Simulation summary

Co2Ni5Pt2 in C2/m, No. 12 / r²SCAN + spin-orbit coupling / magnetic anisotropy constant: 0.20 MJ/m³ / magnetic anisotropy energy: 0.019 meV per magnetic atom / magnetic anisotropy field: 0.54 T / magnetic hardness parameter: 0.54 / bound on the energy product: 171 kJ/m³
SrZrF6 (strontium hexafluorozirconate) in Cmme, No. 67, Nb substituting for Zr (Nb_Zr), in the growth limit that most favours this defect / r²SCAN with HSE06 band edges / formation energy with Fermi level at valence band top (charge +1): -5.36 eV / formation energy with Fermi level at valence band top (charge 0): 0.42 eV / formation energy with Fermi level at valence band top (charge -1): 7.58 eV
CaMgSi in Pnma, holes / HSE06 + spin-orbit coupling / highest power factor over relaxation time (with a coefficient of at least 100 microvolt per K, 900 K): 37 ×10¹⁰ W/(m K² s)
Ba3Au2 in R-3 / r2SCAN / net spin moment (with spin-orbit coupling): 0.13 μB per formula unit
orthorhombic dicalcium silicide in Pnma, No. 62, holes in the valence band / HSE06 + spin-orbit coupling / Seebeck coefficient at 300 K (doping 1e+21 per cm³): 21 μV/K
La3BCCl3 in P-1 / r2SCAN / nearest neighbours (B–C): 1.55 Å / nearest neighbours (La–C): 2.45 Å / nearest neighbours (La–Cl): 2.93 Å
C2HN3 in Cmc2_1, No. 36, evaluated at temperature T = 300 K / r2SCAN / lattice thermal conductivity within one 100 nm grain (a): 52 W/(m K) / lattice thermal conductivity within one 100 nm grain (c): 63 W/(m K)
Ca2NiRuO6 in C2/m, No. 12 / r2SCAN / Curie Weiss temperature: 111 K
Pt3Se4 in R-3m / r²SCAN+rVV10 / lowest plasmon: 20.94 eV / width of hyperbolic range: 0.00 eV
BaCa2Ag2 in I4/mmm, No. 139 / r2SCAN / states at the Fermi level per eV per atom of its element (Ba 5d): 0.63 / states at the Fermi level per eV per atom of its element (Ca 3d): 0.43 / states at the Fermi level per eV per atom of its element (Ag 4d): 0.023
Cs2OsCl2F4 in Fmmm, No. 69, 189Os Mössbauer spectrum / r²SCAN+rVV10 / quadrupole coupling (Os): 23.17 mm/s / field gradient Vzz (Os): 32.5 ×10²¹ V/m² / field gradient's asymmetry (Os): 0.00
Ce3Au3Bi4 in I-43d, 197Au Mössbauer spectrum / r²SCAN+rVV10 / quadrupole splitting (Au): -0.26 mm/s / field gradient Vzz (Au): -2.46 ×10²¹ V/m² / field gradient's asymmetry (Au): 0.15
CaFe2P2 in I4/mmm, No. 139 / r²SCAN + spin-orbit coupling / magnetic anisotropy constant: 0.069 MJ/m³ / magnetic anisotropy energy: 0.017 meV per magnetic atom
Sc3IrGa3Sn2 in P-62m / r2SCAN / field gradient Vzz (Ir): 2.71 ×10²¹ V/m² / field gradient's asymmetry (Ir): 0.00
Sc2Co3Ni in P63/mmc / r²SCAN + spin-orbit coupling / orbital moments (spins along c, Sc): -0.007 μB / orbital moments (spins along a, Sc): -0.013 μB
CrIrPt2 in P4/mmm, No. 123 / r²SCAN + spin-orbit coupling / magnetic anisotropy constant: 12.1 MJ/m³ / magnetic anisotropy energy: 4.4 meV per magnetic atom / magnetic anisotropy field: 58 T / magnetic hardness parameter: 7.48 / bound on the energy product: 54 kJ/m³
TaVO4 in P2/c, No. 13 / r²SCAN + spin-orbit coupling / orbital moments (spins along [1 0 0.65], V): -0.044 μB
CsCuZrS3 in Cmcm, No. 63, r²SCAN-relaxed geometry / G0W0@PBE / theoretical least direct gap: 1.77 eV; vs experiment: band gap 1.42 eV (diffuse reflectance)
MgFe2Al9 in P6/mmm, No. 191 / r²SCAN + spin-orbit coupling / magnetic anisotropy constant: 0.096 MJ/m³ / magnetic anisotropy energy: 0.057 meV per magnetic atom
tellurobismuthite (bismuth telluride), holes in the valence band / HSE06 + spin-orbit coupling / Seebeck coefficient at 900 K (doping 1e+18 per cm³): 10 μV/K
a-TiO2, C substituting for O (C_O), avg. over sites / HSE06 (remark: this method failed its lab check; a learned potential made the glass) / effective correlation energy U (charge +1): -0.33 eV
Hf3Fe2Ru in P4/mmm, No. 123 / r²SCAN + spin-orbit coupling / magnetic anisotropy constant: -1.37 MJ/m³ / magnetic anisotropy energy: -0.41 meV per magnetic atom
P42/nmc HfO2(001) on Pbca PdSe2(001) / r²SCAN+rVV10 with HSE06 band edges / conduction offset (film less substrate): 2.23 eV
PdS2/SnSe2 vdW heterojunction / r²SCAN+rVV10 with HSE06 band edges (remark: this method failed a lab check: barrier for holes) / hole barrier from the lower sheet into the upper: -0.257 eV